Calculated properties

At the GGA-PBEsol level, TiCuRhGa (F-43m) (remark: without LO-TO splitting) shows an ω_max(Γ) of 242 1/cm. At the r²SCAN level, In3Ga5P2As6 (R3m) (at 3 GPa) shows a lowest zone-center optical phonon frequency (negative if imaginary) of 26.35 1/cm. According to PET-MAD-S 1.6 (machine-learned potential), Mg2HfZrPt4 (P4/mmm) has a cell volume per atom of 17.2 A^3/atom. At the TM level, ScZrCuZn (P4mm) shows a net magnetization of 0.14 μB/atom. At the GGA-PBEsol level, Mg3Y3RhSi2 (P-62m) shows a second-order elastic constant C33 of 125.8 GPa, a second-order elastic constant C44 of 72.01 GPa, a Poisson's ratio (Hill) of 0.236, a longitudinal acoustic velocity (polycrystalline average) of 5.768 km s⁻¹, a transverse sound velocity vt of the polycrystalline aggregate of 3.392 km s⁻¹ and a Debye temperature derived from elastic moduli of 407.9 K. According to HSE, Sr2PbGe3Sb3As (Cm) has a calculated energy gap of 0.33 eV. According to SevenNet-0 (machine-learned potential), sodium zinc arsenate (I-4) has a second-order elastic constant C44 of 20.58 GPa, a Poisson's ratio (Hill) of 0.340, a longitudinal acoustic velocity (polycrystalline average) of 4.417 km s⁻¹, a transverse sound velocity vt of the polycrystalline aggregate of 2.174 km s⁻¹ and a Debye temperature derived from elastic moduli of 290.6 K. At the PET-OMat-S (machine-learned potential) level, Pb7S2Se2Te3 (R-3m) shows a ΔHf of -0.48 eV atom⁻¹. According to LDA, PbB2Se4 (I422) has a cell volume per atom of 20.8 A^3/atom. At the AM05 level, Ba2LuFeO6 (Fm-3m) (remark: not the ground state) shows a lowest zone-center optical phonon frequency (negative if imaginary) of 115.8 1/cm. In experiments on SrCO3 (Pnma), the shear modulus is 31 GPa (Brillouin scattering). According to BEEF-vdW, SrCO3 (R3m) has an orientationally averaged effective hole mass (harmonic average) of 2.093 m0, a polycrystalline shear modulus in the Voigt-Reuss-Hill approximation of 27.47 GPa, a VRH-averaged elastic modulus E of 69.03 GPa, a second-order elastic constant C11 of 125.9 GPa and a second-order elastic constant C12 of 38.59 GPa. At the r²SCAN level, CsKNa2Te2 (P4mm) shows an electron effective mass of 0.26 m0. At the r²SCAN level, TiAuGa2 (P4/mmm) shows a density of states within about 0.4 eV of the Fermi energy of 0.453 states/eV per atom and a maximum zone-centre phonon frequency ω_max of the modelled cell of 254.6 1/cm. According to r2SCAN+SOC, Sn4AsBr5 (C2/m) (remark: doubtful: it includes the strain energy of another functional's geometry) has a ΔHf of -0.65 eV atom⁻¹. At the r2SCAN+rVV10 level, InGaBP3 (P63mc) (-1% biaxial strain in the (0001) plane) shows a cell volume per atom of 18.5 A^3/atom. According to HISS, SnCd3S2Se2 (R3m) (remark: doubtful) has a calculated Eg (direct) of 1.724 eV. According to r2SCAN+D3(BJ)-ATM, ZnCdGeSe4 (I-4) has an electron effective mass of 0.20 m0. Experimentally, LiO (P63/mmc) at ambient pressure has an optical gap of 3.0 eV (powder, 295 K, UV/Vis diffuse reflectance). According to r²SCAN, lithium peroxide (P42/mnm) (at 6 GPa) has a calculated energy gap of 3.94 eV. At the PET-OMat-S (machine-learned potential) level, CdGa2Se3Te (P1) shows a ΔHf of -0.55 eV atom⁻¹. According to rVV10, GaSb3Se3Te3 (Pm) (remark: without LO-TO splitting) has an ω_max(Γ) of 186 1/cm. At the PET-OMAD-S (machine-learned potential) level, Cd4Zn4S7Se (P3m1) shows a lowest zone-center optical phonon frequency (negative if imaginary) of 19.51 1/cm. At the r²SCAN level, Rh2Ni3 (Immm) (-1% biaxial strain in the (100) plane) (remark: doubtful: two programs disagree under PBEsol) shows a mean in-plane stress σ∥ (positive = tensile) of -4.473 GPa. According to r2SCAN+D3(BJ), TaNb6VSe4 (I4mm) has a ΔHf of -0.60 eV atom⁻¹. At the HSE12 level, LiPbSb (P4/nmm) (remark: doubtful: the k-points may have missed a band edge, or a crossing of bands) shows a calculated energy gap of 0.58 eV.